Simulation summary

| Formula | Symmetry | Case | Theory | Remark | Result | experiment |
|---|---|---|---|---|---|---|
| Li4ZnN2 | R-3m | - | PET-OMat-S (machine-learned potential) | - | c44 43.39 GPa; ν_VRH 0.220; longitudinal wave speed c_L in a polycrystal 6.844 km s⁻¹; polycrystalline transverse sound velocity 4.100 km s⁻¹; Debye temperature from elastic constants 617.2 K | - |
| tetragonal lanthanum vanadate | - | - | DFT (PBEsol) | - | shear modulus (VRH average) 34.83 GPa; modulus of elasticity (Hill average) 94.98 GPa; c11 198.7 GPa; c12 38.08 GPa; c13 77.82 GPa; c33 297.1 GPa | - |
| Ba₃Sr₃As₂PBr₃ | Cm | +3.6% biaxial strain in (010), no Poisson relaxation | MS2 | - | theoretical lowest direct bandgap 1.707 eV | - |
| rock-salt gallium(III) nitride | Fm3̄m | - | PET-OMAD-S (machine-learned potential) | - | shear modulus (VRH average) 154.5 GPa; modulus of elasticity (Hill average) 383.4 GPa; c11 366.1 GPa; c12 186.8 GPa; c44 222.4 GPa; ν_VRH 0.241 | GaN (P63mc): Young's modulus 323 GPa (single crystal, 298 K), Poisson's ratio 0.183 (298 K); GaN (wurtzite, P63mc): shear modulus 121 GPa (single crystal, indentation) |
| NbMo₂C₂ | R3̄m | - | PET-OMAD-S (machine-learned potential) | - | formation energy -0.31 eV atom⁻¹ | - |
| Cs₂AsF₅ | I4mm | - | SCAN+rVV10 | - | formation energy -2.73 eV atom⁻¹ | - |
| Au₂Ag₃ | Immm | - | DFT-LDA | - | volume 16.2 A^3/atom | - |
| LaEuPo₂ | P4/mmm | [001]–[100] shear strain: +0.75% | DFT (PBEsol) | without LO-TO splitting | highest optical phonon frequency at Γ 132 cm-1 | - |
| NbIr2 | Cmcm | - | HSE06 hybrid DFT | doubtful: it includes the strain energy of another functional's geometry | formation energy -0.57 eV atom⁻¹ | - |
| rock-salt strontium selenide | - | (001) in-plane biaxial strain of -1.2% | r²SCAN+D3(BJ) | - | ΔE vs. the undeformed cell 4.246 meV per atom; mean in-plane normal stress in the tension-positive convention -1.605 GPa | - |
| Pb₂Cd₂SeTe₃ | Pm | - | HSE06 hybrid DFT | - | theoretical band gap E_g 1.30 eV | - |
| GeHf₃C₃Sn | Pmm2 | - | HLE17 | - | density of states N(E) averaged over approximately E_F ± 0.2 eV 0.451 states/eV per atom | - |
| Ta5Fe | P4/mmm | - | PBEsol+DMFT | - | largest long-lived d-shell local moment in the paramagnetic state 0.463 μ_B; largest instantaneous d-shell moment m_inst 1.827 μ_B; QP mass enhancement 1.196 | - |
| open-framework silicon (Si24) | Cmcm | -1.6% uniaxial strain parallel to [010] | DFT-LDA | - | volume 21.0 A^3/atom | unstrained Si (Fd-3m): volume 20.02 Å³/atom (diffraction) |
| Cd₃Zn₂STe₄ | Cm | (010) in-plane biaxial strain of -3.6% | Stillinger-Weber (force field) | - | ΔE vs. the undeformed cell 23.15 meV per atom; mean in-plane normal stress in the tension-positive convention -3.623 GPa | - |
| gadolinium oxyselenide (Gd₂O₂Se) | P3̄m1 | - | RS-DDH | - | maximum site-projected spin moment 6.932 μ_B | - |